Formula	Space group	System	Method	Remark	Result	measured
trigonal ZrWC	P3m1, trigonal	-	DFT-r2SCAN	without LO-TO splitting	highest optical phonon frequency at Γ 614 cm^-1	-
trigonal YScInN3	P-3m1, trigonal	P-3m1-type order, 33% pairs of dissimilar atoms	PET-OMAD-S (machine-learned potential)	-	formation enthalpy -1.24 eV per atom	-
Fe3Co	Cmmm	-	EAM (force field)	-	volume per atom 11.5 Å³/atom	-
monoclinic ZrNbRu2Si2	Pm, monoclinic	+2% (010) biaxial strain	TPSS	-	N(E) within ~0.4 eV of E_F 0.706 states/eV per atom	-
rhombohedral Zr2Ti4NbN7	R-3m, rhombohedral	-	r2SCAN+rVV10	-	volume per atom 10.4 Å³/atom	-
LuCuSn	P63mc	+1.6% biaxial strain in the (10-10) plane	SCAN	-	N(E) within ~0.2 eV of E_F 0.136 states/eV per atom	-
tetragonal Li3PS4	I-42m, tetragonal	+0.75% (110) biaxial strain	DFT-PBE	-	volume per atom 20.0 Å³/atom	-
orthorhombic GeSi2O6	C222, orthorhombic	+2% axial strain in the [001] direction	DFT-PBEsol	-	volume per atom 14.7 Å³/atom	-
LaNbO4	I41/a	+0.5% biaxial strain in the (001) plane	DFT-PBE	-	strain energy 0.494 meV atom⁻¹; mean in-plane stress σ_∥ (positive = tensile) 1.091 GPa	-
GaP	P-6m2	-	DFT-r2SCAN	-	volume per atom 17.6 Å³/atom	GaP (F-43m): volume 20.24 Å³/atom (diffraction)
α-Pd3Mg	-	-	DFT-PBE	-	N(E) within ~0.2 eV of E_F 0.877 states/eV per atom	-
rhombohedral SrAl2B2O7	R32, rhombohedral	-	rSCAN	-	volume per atom 14.0 Å³/atom	volume 13.84 Å³/atom (diffraction)
tetragonal ordered CaZr0.5Ti0.5O3	P4/mmm, tetragonal	-	rigid-ion Morse (force field)	-	polycrystalline shear modulus in the Voigt-Reuss-Hill approximation 101.4 GPa; Young's modulus E in the Hill approximation 256.2 GPa; C11 372.3 GPa; C12 80.07 GPa; C13 87.52 GPa; C33 370.4 GPa	-
monoclinic Pb2P2O7	P21/c, monoclinic	+4.5% (001) biaxial strain	GLLB-SC	-	hole effective mass (harmonic mean over directions) 1.336 m_e	-
NaCl-type ScBi	-	-	DFT-PBE	-	formation enthalpy -0.68 eV per atom	-
hexagonal Zr2AgC	P63/mmc, hexagonal	-	revTPSS	-	calculated electronic band gap 0.00 eV	-
SnO2	P6222	-	DFT-PBEsol	-	mass density 3.691 g/cm3; average nearest-neighbor distance 1.934 Å; cell parameter a 5.973 Å; cell length c 6.583 Å; average Sn-site bond length (4 nearest neighbors) 1.934 Å	SnO2 (P42/mnm): density 6.95 g/cm³ (298 K)
orthorhombic Ba2SrTi3O9	Pmm2, orthorhombic	-1% axial strain in the [010] direction	DFT-PBE	-	minimum optical phonon frequency ω_min at the Γ point (imaginary modes negative) -100.6 cm^-1	-
orthorhombic BaPbSn2O6	Pmm2, orthorhombic	at 16 gigapascals	DFT (LDA)	-	volume per atom 12.5 Å³/atom	-
trigonal Sc2InN3	P-3m1, trigonal	-	DFT-PBE	without LO-TO splitting	highest optical phonon frequency at Γ 601 cm^-1	-
Ga3PAs2	Imm2	-	DFT-PBE	-	calculated electronic band gap 0.58 eV	-
tetragonal ordered Cd0.5Zn0.5SnO2	P4mm, tetragonal	at 3 gigapascals	PBE+D3(BJ)	-	volumetric strain -7.476 %	-
Mn2NCl	P3m1	on the lattice of Co2NCl	DFT-PBE	-	calculated electronic band gap 0.00 eV	-
tetragonal Sr2ScNbO6	I4/m, tetragonal	-	DFT-PBE	-	formation enthalpy -3.15 eV per atom	-
orthorhombic YNbCoAu	Amm2, orthorhombic	+1.5% axial strain in the [001] direction	DFT-r2SCAN	-	distance from Y to its farthest first-shell neighbor 2.842 Å; average transverse strain -0.491 %	-
hexagonal ZrCoP	P-62m, hexagonal	-	revTPSS	doubtful: it includes the strain energy of another functional's geometry	formation enthalpy -1.13 eV per atom	-
tetragonal ScHF2	P4/mmm, tetragonal	-	DFT-PBE	-	volume per atom 16.1 Å³/atom	-
tetragonal Al2NbRu3	P4/mmm, tetragonal	-	DFT-PBEsol	-	formation enthalpy -0.59 eV per atom	-
NbTi2MoS8	P-6m2	-	PBE+D3(BJ)	-	volume per atom 18.1 Å³/atom	-
tetragonal AlAgTe2	P-421m, tetragonal	-	DFT-PBE	-	N(E) within ~0.2 eV of E_F 0.111 states/eV per atom	-
Ni2In3	P-3m1	-	DFT-PBEsol	-	N(E) within ~0.2 eV of E_F 0.336 states/eV per atom	-
tetragonal Fe6PtNi	P4/mmm, tetragonal	+1.5% axial strain in the [110] direction	DFT-PBEsol	-	net magnetization 2.14 μ_B/atom	-